Calculated properties

[SevenNet-l3i5 (machine-learned potential)] Al3N2P [P3m1] (remark: without LO-TO splitting): highest zone-center phonon = 710 cm⁻¹
[HSE06+D3(BJ)] Ta2Se [#129], +2.4% [100] uniaxial strain, lateral dimensions fixed (remark: without LO-TO splitting): highest zone-center phonon = 232 cm⁻¹
[PET-OMAD-S (machine-learned potential)] LaInAlSn [#47] (remark: without LO-TO splitting): highest zone-center phonon = 188 cm⁻¹
[r2SCAN+D3(BJ)] Ti3GeO8 [#47] (remark: without LO-TO splitting): highest zone-center phonon = 838 cm⁻¹
[PBEsol] Cd4SSe3 [#156] (remark: without LO-TO splitting): highest zone-center phonon = 272 cm⁻¹
[PBEsol] Hg4Zn2S3Se3 [P3m1] (remark: without LO-TO splitting): highest zone-center phonon = 313 cm⁻¹
[rVV10] Sn2SSe3 [P-3m1], on the lattice of Pt2SSe3 (remark: without LO-TO splitting): highest zone-center phonon = 284 cm⁻¹
[r2SCAN+D3(BJ)] HgAt2 [P42/nmc] (remark: without LO-TO splitting): highest zone-center phonon = 118 cm⁻¹
[r2SCAN] Al3PAsSb [C2221] (remark: without LO-TO splitting): highest zone-center phonon = 420 cm⁻¹
[PBEsol] Zr5Ir [#65], at the lattice parameters of Nb5Ir (remark: without LO-TO splitting): highest zone-center phonon = 239 cm⁻¹
[MEAM (force field)] L12 MnNi3, +1% strain applied along the [110] axis (remark: without LO-TO splitting): highest zone-center phonon = 318 cm⁻¹
[GFN1-xTB (tight binding)] PbGe9 [I-4m2] (remark: without LO-TO splitting): highest zone-center phonon = 218 cm⁻¹
[PET-OMAD-S (machine-learned potential)] diindium trioxide (In2O3) [#12], +3% [100] uniaxial strain, lateral dimensions fixed (remark: without LO-TO splitting): highest zone-center phonon = 578 cm⁻¹; vs observed: In2O3 (Ia-3): highest zone-centre phonon = 636 cm⁻¹ (at 10 K, by Raman spectroscopy, on a single crystal)
[r2SCAN] ScInAl2O6 [P-3m1], at 12 GPa (remark: without LO-TO splitting): highest zone-center phonon = 860 cm⁻¹
[r2SCAN] Na2TiTeO6 [#146], under biaxial strain of -2.4% in the (0001) plane, other dimensions fixed (remark: without LO-TO splitting): highest zone-center phonon = 734 cm⁻¹
[PBEsol] MgHg5Se4Te2 [#156], under biaxial strain of +2% in the (0001) plane, other dimensions fixed (remark: without LO-TO splitting): highest zone-center phonon = 227 cm⁻¹
[PET-MAD-S 1.6 (machine-learned potential)] WRuAl [#107] (remark: without LO-TO splitting): highest zone-center phonon = 330 cm⁻¹
[MACE-MPA-0 (machine-learned potential)] Nb2MoRu4Ir [P4/mmm] (remark: without LO-TO splitting): highest zone-center phonon = 195 cm⁻¹
[PBEsol] MgHg3S2Te2 [#6], (001) plane strained biaxially by +1.6% (remark: without LO-TO splitting): highest zone-center phonon = 341 cm⁻¹
[PET-OMAD-S (machine-learned potential)] In2Ga2PAs3 [R3m], +2% biaxial strain in the (10-10) plane (remark: without LO-TO splitting): highest zone-center phonon = 306 cm⁻¹
[r2SCAN+rVV10] ZrHf2S2Se4 [#5] (remark: without LO-TO splitting): highest zone-center phonon = 305 cm⁻¹
[r2SCAN+D3(BJ)] Zr2TaSe4Te2 [#12] (remark: without LO-TO splitting): highest zone-center phonon = 250 cm⁻¹
[PBEsol] ScCo2Hf [#225] (remark: without LO-TO splitting): highest zone-center phonon = 254 cm⁻¹
[PBEsol] Cd4PbS3Se2 [Imm2] (remark: without LO-TO splitting): highest zone-center phonon = 273 cm⁻¹